Calculated properties

According to DFT (LDA), the (11-20) face of hexagonal P1 Rb1 Zn1 (space group P6_3/mmc) (t_film = 6.1 Å) has a calculated smallest direct gap of 0.865 eV.
According to mBEEF, monoclinic Al6 As1 Sb5 (space group C2) has a calculated smallest direct gap of 1.637 eV.
According to PBEsol+D3, the (100) surface of CuCd2InS4 (space group I-42m) (11.3 Å film) has a calculated smallest direct gap of 0.955 eV.
At the HSE12s level, a sheet of monoclinic Ni1 S6 Ta2 (space group C2/m) (1L nanosheet) (remark: doubtful) shows a calculated smallest direct gap of 0.822 eV.
According to HSE12s, the (110) face of cubic K1 Na2 P1 (space group Fm-3m) (t_film = 10.1 Å) has a calculated smallest direct gap of 0.646 eV.
At the hybrid DFT (HSE06) level, the (001) face of tetragonal Cu4 S4 Zr1 (space group I-42m) (t_film = 21.4 Å) shows a calculated smallest direct gap of 2.694 eV.
At the r2SCAN+D3(BJ)-ATM level, the (101) surface of LaAuO (space group P4/nmm) (3.5 Å film) shows a calculated smallest direct gap of 1.958 eV.
At the HISS level, a (001) film of As2 Mg1 (roughly 8 angstroms thick) shows a calculated smallest direct gap of 1.983 eV.
At the DFT (LDA) level, MgNiO3 (space group R-3) shows a calculated smallest direct gap of 1.209 eV.
At the DFT-PBEsol level, orthorhombic La1 Mg1 N1 O1 (space group Pca2_1) shows a calculated smallest direct gap of 1.520 eV.
At the sX-LDA level, LiNbWO6 (space group P-421m) shows a calculated smallest direct gap of 3.752 eV.
At the TASK level, orthorhombic Cl1 La1 Se1 (space group Pnma) shows a calculated smallest direct gap of 2.393 eV.
At the HSE06+D3(BJ) level, monoclinic Ga1 In3 Se4 (space group Cm) shows a calculated smallest direct gap of 1.246 eV.
According to DFT (LDA), tetragonal Ca4 O5 Zn1 (space group I4) has a calculated smallest direct gap of 3.186 eV.
At the HSE12s level, a sheet of NbOBr2 (space group P-1) (2 layers) shows a calculated smallest direct gap of 2.017 eV.
In experiments on CaCl2 (Pnnm), the band gap is 10.5 eV (single crystal, XPS and quantum yield). At the hybrid DFT (HSE06) level, CaCl2 (space group P42/mnm) shows a calculated smallest direct gap of 6.852 eV.
At the HSEsol level, the (11-20) face of trigonal Bi2 O6 U1 (space group P-3m1) (t_film = 3.9 Å) shows a calculated smallest direct gap of 3.843 eV.
According to HSE12s, the (100) surface of NaCoNi2O6 (space group C2/m) (9.3 Å film) has a calculated smallest direct gap of 1.883 eV.
According to r2SCAN+rVV10+SOC, TlAt (space group Fm-3m) has a calculated smallest direct gap of 1.115 eV.
According to DFT-PBEsol, the (100) face of orthorhombic As1 Ca1 Mg1 Sb1 Sr1 (space group Cmc2_1) (t_film = 9.0 Å) has a calculated smallest direct gap of 0.661 eV.
Experimentally, bulk Ba2 Cd2 Cu2 S5 (C2/m) has a band gap of 2.21 eV (UV-vis diffuse reflectance). According to hybrid DFT (HSE06), the (100) face of monoclinic Ba2 Cd2 Cu2 S5 (space group C2/m) (t_film = 19.9 Å) has a calculated smallest direct gap of 2.208 eV.
At the DFT (r2SCAN) level, the (11-20) face of trigonal Mg1 P2 Zn2 (space group P-3m1) (t_film = 9.8 Å) shows a calculated smallest direct gap of 1.186 eV.
According to PBEsol+D3, the (001) face of orthorhombic Al2 Ge1 O5 (space group Cmcm) (t_film = 14.2 Å) has a calculated smallest direct gap of 3.524 eV.
When bulk ZnTiO3 (R-3) is measured, the band gap is 3.1 eV. According to hybrid DFT (HSE06), the (010) face of orthorhombic zinc metatitanate (space group Cmc2_1) (t_film = 13.7 Å) has a calculated smallest direct gap of 4.024 eV.